First-principles data

DFT (PBE) run on ferroelectric lithium niobate (space group R3c), uniaxial strain ε = +1% along [1-100] finished: lattice parameter along the a axis = 5.221 Å, length of lattice vector c = 13.97 Å, mass per unit volume = 4.494 g cm⁻³, mean nearest-neighbor separation = 1.923 Å, min. O–1NN distance = 1.877 Å, maximum first-shell O–neighbour separation r_max = 2.284 Å; vs observed: unstrained LiNbO3 (point group 3m, R3c): density 4.7 g/cm³ (single crystal); unstrained LiNbO3 (trigonal R3c): a = 5.147, c = 13.856 Å (298 K)
DFT (PBE) run on Ge3Sn4 (space group C2/m), under 4 GPa finished: mean atomic volume = 24 Å^3/atom
DFT (PBE) run on hexagonal indium nitride (remark: doubtful) finished: c44 = 46.21 GPa, polycrystalline Poisson's ratio ν (Hill average) = 0.315, empirical-model Hv = 7.896 GPa, polycrystalline longitudinal sound velocity = 5.379 km/s, transverse wave speed cT in a polycrystalline solid = 2.794 km/s, θD from elastic constants = 369.7 K; vs observed: Vickers hardness 11.2 GPa, Debye temperature 660 K (calorimetric, fit over narrow temperature range, heat capacity Debye fit); InN (P63mc): C44 55 GPa (film, grazing-incidence inelastic x-ray scattering)
AM05 run on AsCl2Mg4N (space group I-4m2) finished: electron effective mass = 0.19 mₑ
SevenNet-l3i5 (machine-learned potential) run on cubic KTO, +1% biaxial strain parallel to (001) finished: frequency of the lowest Γ-point optical mode (negative values denote imaginary frequencies) = -151.2 cm-1
SevenNet-l3i5 (machine-learned potential) run on Ge2In6O9Pt (space group Fm-3m) finished: mean atomic volume = 15 Å^3/atom; vs observed: volume 14.14 Å³/atom (293 K, diffraction)
DFT (PBE) run on ReSTe, 2D slab finished: calculated band gap Eg = 0.0 eV
DFT (PBE) run on Cu3Rh (space group Cmmm), -0.75% biaxial strain parallel to (001) (remark: doubtful) finished: mean in-plane stress σ∥ (positive = tensile) = -1.716 GPa
rev-vdW-DF2 run on ordered GeS0.5Se0.5 (space group Pmn2_1), uniaxial strain ε = -0.5% along [100] finished: lattice parameter along the a axis = 3.773 Å, unit cell dimension b = 10.82 Å, length of lattice vector c = 4.363 Å, mass per unit volume = 4.778 g cm⁻³, mean nearest-neighbor separation = 2.511 Å, min. S–1NN distance = 2.444 Å
PET-MAD-S 1.6 (machine-learned potential) run on C2MoSi (space group P3m1) finished: c44 = 50.24 GPa, polycrystalline Poisson's ratio ν (Hill average) = 0.325, polycrystalline longitudinal sound velocity = 7.807 km/s, transverse wave speed cT in a polycrystalline solid = 3.976 km/s, θD from elastic constants = 588.1 K
DFT (PBE) run on wurtzite InSb (space group P63mc), +0.5% biaxial strain in the (11-20) plane (remark: without LO-TO splitting) finished: highest Γ-point phonon frequency = 165 cm-1; vs observed: unstrained InSb (F-43m): highest zone-centre phonon 184.8 cm⁻¹
DFT (r2SCAN) run on FeNNi (space group P4/mmm), +1.5% biaxial strain parallel to (001) finished: total magnetic moment per atom = 1.0 μ_B/atom
DFT (PBE) run on Al3Co2Cu (space group C2/m), ε_biax = -3.6% in the (001) plane, all other strains zero finished: electronic DOS in a window of about ±0.2 eV centered on the Fermi energy = 0.593 states/eV per atom, spin polarization near the Fermi level = -22.12 %, highest spin moment of any atom = 0.477 Bohr magnetons, E_strained − E_unstrained = 37.29 meV atom⁻¹, mean in-plane stress σ∥ (positive = tensile) = -14.15 GPa
PET-OMat-S (machine-learned potential) run on trigonal tellurium, uniaxial strain ε = +0.8% along [11-20] (remark: doubtful: it relaxed to a cell whose proportions differ from the given one's by over 8%) finished: E_strained − E_unstrained = 0.090 meV atom⁻¹, uniaxial normal stress (compression negative) = 0.104 GPa
DFT (PBEsol) run on ScGa2AlN4 (space group P3m1) finished: mass per unit volume = 4.687 g cm⁻³, mean nearest-neighbor separation = 1.947 Å, lattice parameter along the a axis = 3.232 Å, length of lattice vector c = 10.47 Å, average nearest-neighbor distance at the 4-coordinate Sc site = 2.043 Å
GFN1-xTB (tight binding) run on Bi2Te3 (space group R-3m), -0.8% biaxial strain in the (0001) plane finished: E_strained − E_unstrained = 0.510 meV atom⁻¹, mean in-plane stress σ∥ (positive = tensile) = -0.344 GPa
DFT (PBE) run on rutile GeO2 (space group P42/mnm) finished: calculated band gap Eg = 1.6 eV; vs observed: band gap 4.6 eV (rutile)
PBE+D3(BJ) run on ordered SnS0.5Se1.5 (space group P3m1), at the lattice parameters of Mo2SSe3 finished: mean nearest-neighbor separation = 2.694 Å, average nearest-neighbor distance at the 6-coordinate Sn site = 2.786 Å
DFT (r2SCAN) run on AlCo2F9 (space group C2) finished: highest spin moment of any atom = 3.210 Bohr magnetons
DFT (PBEsol) run on Cd3S2Se (space group I-4m2) (remark: without LO-TO splitting) finished: highest Γ-point phonon frequency = 281 cm-1
DFT (LDA) run on PtSSe, 2D slab, biaxial strain ε∥ = +2% finished: ionisation energy = 6.0 eV
rev-vdW-DF2 run on α-cesium monoantimonide finished: calculated band gap Eg = 0.5 eV; vs observed: band gap 0.8 eV
BKS (force field) run on orthorhombic tridymite (silica) (space group C222_1), -1% biaxial strain parallel to (001) (remark: without LO-TO splitting) finished: highest Γ-point phonon frequency = 1261 cm-1; vs observed: unstrained SiO2 (rutile (stishovite), P42/mnm): highest zone-centre phonon 967 cm⁻¹ (Raman scattering)
PET-OMat-S (machine-learned potential) run on Al4GaN6Y (space group Cm), +0.5% biaxial strain parallel to (001) finished: mean atomic volume = 12 Å^3/atom
r2SCAN+D3(BJ) run on BiC2Nb (space group P6_3mc), under 1 GPa finished: calculated band gap Eg = 0.5 eV
DFT (PBE) run on NbO6Sr2Ti (space group P4/mmm), under uniaxial strain of +1.5% in the [100] direction, other dimensions fixed finished: electronic DOS in a window of about ±0.2 eV centered on the Fermi energy = 0.210 states/eV per atom, E_strained − E_unstrained = 2.601 meV atom⁻¹, uniaxial normal stress (compression negative) = 4.594 GPa
RPBE run on CoFe2Pd (space group P4/mmm) finished: total magnetic moment per atom = 2.0 μ_B/atom
DFT (r2SCAN) run on AsIn4NP2 (space group R3m) finished: mean atomic volume = 24 Å^3/atom
MS2 run on NbSe2SnTe2 (space group P-6m2), under 3 GPa finished: electronic DOS in a window of about ±0.2 eV centered on the Fermi energy = 0.479 states/eV per atom
DFT (PBEsol) run on BaPd5 (space group P6/mmm), at the lattice parameters of CaPd5 finished: mean nearest-neighbor separation = 2.709 Å, average nearest-neighbor distance at the 18-coordinate Ba site = 3.294 Å
DFT (r2SCAN) run on BaO6PbZr2 (space group Pmm2), ε_biax = +3% in the (001) plane, all other strains zero finished: calculated band gap Eg = 3.6 eV
LAK run on ScBi2FeO6 (space group R3) (remark: not the ground state) finished: highest spin moment of any atom = 4.130 Bohr magnetons